Simulation summary

Within HSEsol+SOC, the (11-20) surface of MoRuGe in P-6m2 (4.2 Å film) is found to have an E_vac − E_F of 4.6 eV. The (10-10) surface of Ca2Mg3Ir in P63/mmc (15.3 Å film) was studied in mBEEF, where its E_vac − E_F equals 3.0 eV. Within DFT-HSE06, Ba3Ag4Sn2(010) surface in No. 12 (d_slab = 7.2 Å) is found to have an E_vac − E_F of 3.2 eV. A 2D sheet of TaMn2S6 in No. 12 (2-layer stack) was studied in r²SCAN+rVV10, where its E_vac − E_F equals 5.4 eV. Within TASK, NbMoSi(10-10) surface in No. 189 (d_slab = 6.0 Å) is found to have an E_vac − E_F of 4.0 eV. In experiments on Co (hcp, P63/mmc), the work function is 5.1 eV ((0001) face, 300 K, photoemission). A (0001) slab of cobalt (Co) in No. 191 (d_slab = 10.4 Å) was studied in DFT (LDA), where its E_vac − E_F equals 4.5 eV. Au3Ag(0001) surface in No. 194 (d_slab = 4.8 Å) was studied in r²SCAN+rVV10 (remark: doubtful), where its E_vac − E_F equals 5.3 eV. Within WC, the (100) surface of TaNb6Mo2 in C2/m (9.7 Å film) is found to have an E_vac − E_F of 3.5 eV. Within DFT-HSE06, Y3Cu2In3(10-10) surface in No. 189 (d_slab = 12.9 Å) is found to have an E_vac − E_F of 3.4 eV. Within rev-vdW-DF2, a 2D sheet of GeBiGaTe4 in No. 160 (thickness 1 layer) (remark: doubtful) is found to have an E_vac − E_F of 4.9 eV. Within MS-PBEl, Mg2IrAl3(10-10) surface in No. 194 (d_slab = 4.5 Å) is found to have an E_vac − E_F of 3.8 eV. A (110)-oriented film of YNiCu (slab thickness of about 9 Å, indexed in the ordered cell, Cu atoms nearest the surface replaced with Ag) was studied in DFT-PBEsol, where its E_vac − E_F equals 3.7 eV. Sc5Bi(100) surface in No. 65 (d_slab = 6.7 Å) was studied in DFT-PBEsol, where its E_vac − E_F equals 3.3 eV. The (010) surface of La2YRhPd2Sn3 in Amm2 (19.6 Å film) was studied in r²SCAN+SOC, where its E_vac − E_F equals 2.6 eV. The (100) surface of TaPd3 in P21/m (9.5 Å film) was studied in TM, where its E_vac − E_F equals 4.8 eV. UHg2(10-10) surface in No. 191 (d_slab = 13.2 Å) was studied in DFT-HSE06, where its E_vac − E_F equals 4.5 eV. Within r²SCAN+rVV10, MgYNiCu(110) surface in No. 216 (d_slab = 11.4 Å) is found to have an E_vac − E_F of 3.3 eV. La2NiAgZn(010) surface in No. 11 (d_slab = 9.0 Å) was studied in DFT-r2SCAN, where its E_vac − E_F equals 3.2 eV. FeCo4Ni3(11-20) surface in No. 160 (d_slab = 4.9 Å) was studied in DFT-PBEsol, where its E_vac − E_F equals 4.5 eV. Within DFT-PBEsol, a (100) film of Pd7Cu5 (about 7 Å thick ({10-10} on the underlying hexagonal axes), with Zn for the outermost Cu) is found to have an E_vac − E_F of 5.0 eV. NbSiSb(100) surface in No. 129 (d_slab = 3.6 Å) was studied in DFT-PBEsol, where its E_vac − E_F equals 4.3 eV. Within DFT-r2SCAN, ZrNbMn2(110) surface in No. 225 (d_slab = 8.7 Å) is found to have an E_vac − E_F of 4.0 eV. A (001)-oriented film of Au6Ag5In (~12 Å thick ({110} of the parent tetragonal lattice), outermost Au replaced by Cu) was studied in DFT-HSE06, where its E_vac − E_F equals 4.0 eV. A sheet of HfSbSe4 in C2/m (2 layers) was studied in r²SCAN-L (remark: doubtful), where its E_vac − E_F equals 5.6 eV. Within DFT-r2SCAN, the (001) surface of Sc3As2Se in Immm (11.5 Å film) is found to have an E_vac − E_F of 3.9 eV. Within DFT-HSE06, the (11-20) surface of YScCu2Ga2 in P-3m1 (6.4 Å film) is found to have an E_vac − E_F of 4.1 eV. W3Mo2Ge2Si8(110) surface in No. 12 (d_slab = 7.8 Å) was studied in DFT-PBEsol, where its E_vac − E_F equals 4.6 eV. The (100) surface of Cu3In in I4/mmm (3.8 Å film) was studied in DFT-r2SCAN, where its E_vac − E_F equals 4.3 eV. Within DFT-PBEsol, the (100) surface of YRhBi2 in P4/nmm (4.5 Å film) is found to have an E_vac − E_F of 4.1 eV. Within DFT-PBEsol, SrCo2Sb2(101) surface in No. 139 (d_slab = 12.0 Å) is found to have an E_vac − E_F of 4.4 eV. Within r²SCAN+SOC, Ti2PtSi2(100) surface in No. 127 (d_slab = 12.4 Å) is found to have an E_vac − E_F of 3.9 eV. Within DFT (LDA), Mg3Ga(111) surface in No. 221 (d_slab = 10.0 Å) is found to have an E_vac − E_F of 4.0 eV.